Simulation summary

TbO2 in Fm-3m, lattice parameters set to PrO2 values by PBE → max. atomic spin moment ms 6.022 μB
BaSrTi2O6 in I4mm by PBEsol (remark: doubtful) → directional harmonic mean hole mass ⟨1/mh*⟩⁻¹ 1.186 m_0
CaRuN2 in R3m, lattice parameters set to PbRuN2 values by rev-vdW-DF2 → average nearest-neighbor distance 1.989 Å, average of the 3 shortest interatomic distances from the Ca site 2.200 Å
antiperovskite Ca3PbO in Pm-3m by PBEsol → density ρ 5.152 g/cm3, average nearest-neighbor distance 2.600 Å, lattice parameter along the a axis 4.801 Å, average of the 2 shortest interatomic distances from the Ca site 2.401 Å; vs experiment: a = 4.85 Å (single crystal, 295 K, single-crystal X-ray diffraction)
W2MoO9 in Cmmm by HSE06@PBE → computed E_gap 1.78 eV
Hf2GeSn in R3m by PET-OMat-S (machine-learned potential) → elastic modulus C44 56.81 GPa, isotropic Poisson ratio (VRH) 0.396, polycrystalline longitudinal elastic wave velocity vl 3.300 km/s, isotropic aggregate VS 1.369 km/s, θD from the mean sound velocity 162.9 K
Mn2FeTe3 in R32, -1.5% biaxial strain parallel to (0001) by PBE → lattice parameter along the a axis 7.151 Å, c lattice constant 16.93 Å, density ρ 7.289 g/cm3, average nearest-neighbor distance 2.700 Å, shortest Fe–X distance (X in the first shell) 2.632 Å, largest Fe–ligand distance in the first coordination shell 3.173 Å
Nb3Ru2Al7 in Fmmm, -1% biaxial strain parallel to (100) by SCAN → electronic density of states near the Fermi level (within about 0.4 eV) 0.646 states/eV per atom
ZrGeO4 in Cmmm by PBEsol → ε(0) 24.4
ZnIn2GeO6 in P-6m2 by MACE-MPA-0 (machine-learned potential) → bulk modulus B0 113 GPa
TiAl2 in I4/mmm by LDA → electronic density of states near the Fermi level (within about 0.2 eV) 0.520 states/eV per atom, mean Fermi velocity ⟨vF⟩ 4.588 10⁵ m/s
LaPdGa6 in P4/mmm, -1.2% biaxial strain parallel to (110) by PBE → electronic density of states near the Fermi level (within about 0.2 eV) 0.313 states/eV per atom, E_strained − E_unstrained 2.159 meV per atom, average in-plane stress (σxx + σyy)/2 (tensile > 0) -1.379 GPa
SrHf3O6 in P4/mmm by PBEsol → average volume per atom 13.5 Å^3/atom
CoPt in Pm-3m, lattice parameters set to CoFe values by PBEsol → net magnetization 0.71 Bohr magnetons per atom; vs experiment: unstrained CoPt (L1_0, P4/mmm): saturation moment per atom 0.95 μB (sample only partially ordered, neutron diffraction)
Pb2TiSnO6 in Pmm2, under uniaxial strain of -0.5% in the [100] direction by r2SCAN (remark: doubtful) → directional harmonic mean hole mass ⟨1/mh*⟩⁻¹ 0.607 m_0
WMoN2 in P3m1 by PET-OMAD-S (machine-learned potential) → bulk modulus B0 359 GPa
Co3Au3Sn2 in R3m, under 6 GPa by LAK → net magnetization 0.71 Bohr magnetons per atom
MgNb2O6 in P2/c by SevenNet-0+D3(BJ) (machine-learned potential) → heat of formation -2.62 eV per atom; vs experiment: MgNb2O6 (Pbcn): formation enthalpy -2576 kJ/mol (powder, DSC heat of reaction of MgO with Nb2O5)
ZrFeH2 in Cmmm by PBEsol → electronic density of states near the Fermi level (within about 0.2 eV) 0.630 states/eV per atom, spin polarization P close to the Fermi level -9.96 %, max. atomic spin moment ms 0.281 μB
TiAgIr2 in P4/mmm by PET-OMat-S (machine-learned potential) → heat of formation -0.29 eV per atom
Ge3Sn in P-6m2 by MACE-MPA-0 (machine-learned potential) → bulk modulus B0 60 GPa
SrPbZr2O6 in Pmm2, under uniaxial strain of -1.2% in the [010] direction by MACE-MPA-0+D3(BJ) (machine-learned potential) → average volume per atom 14.7 Å^3/atom
HfZrNi2Sn2 in R3m, +3% biaxial strain parallel to (11-20) by rev-vdW-DF2 → computed E_gap 0.19 eV
Y3Fe3Ga8 in Immm by PBE → heat of formation -0.46 eV per atom